compound; symmetry; system; experimental value; functional; remark; result
InBN2; P3m1; -; -; PBEsol; doubtful: the cell is unstable against strain in DFT; "elastic constant C11 30.26 GPa; elastic constant C12 330.5 GPa; elastic constant C13 110.0 GPa; elastic constant C33 562.9 GPa; elastic constant C44 48.70 GPa"
GeH3BCl5NSi; P21/m; at a pressure of 1 GPa; -; HSE06+D3; -; "lattice constant a 7.391 Å; lattice constant b 6.808 Å; lattice constant c 9.077 Å; density 2.225 g/cm³; mean distance to the nearest neighbour 1.680 Å; shortest distance from Si to its first shell of neighbours 1.709 Å"
Sr5N2Se2; C2/m; at a pressure of 4 GPa; -; PBEsol; -; volume 23.9 Å³ per atom
Mn3W4; R-3m; keeping the W4Mo3 lattice; -; PBEsol; -; "density of states within about 0.2 eV of the Fermi level 0.830 states/eV per atom; spin polarisation near the Fermi level 29.80 %; largest spin moment on one atom 2.505 μB"
PbZrO3; Pbam; -; -; HSE06; -; longest distance from Zr to its first shell of neighbours 2.218 Å
CuAuBr6; P3; -; -; PBEsol+DMFT; -; "largest lasting moment of a d shell in the paramagnet 0.010 μB; largest instantaneous moment of a d shell 0.250 μB"
NiMoNb2; P4/mmm; -; -; r2SCAN; -; "density 9.102 g/cm³; mean distance to the nearest neighbour 2.716 Å; lattice constant a 3.219 Å; lattice constant c 5.992 Å; mean distance from the Ni site to its 14 nearest neighbours 2.895 Å"
Ni5Sn; R32; no spin; -; HISS; -; theoretical band gap 0.00 eV
HgAg2SiSTe3; Cm; -; -; LDA; doubtful: it includes the strain energy of another functional's geometry; formation energy -0.11 eV per atom
CH7N7O4; Pc; -; -; mTASK; -; theoretical smallest direct gap 3.752 eV
matlockite-type YOCl; -; -; volume 16.75 Å³/atom (diffraction); GAM; -; volume 17.7 Å³ per atom
Ca2RbCsAs2; P4mm; -; -; PET-OMat-S (machine-learned potential); -; formation energy -0.85 eV per atom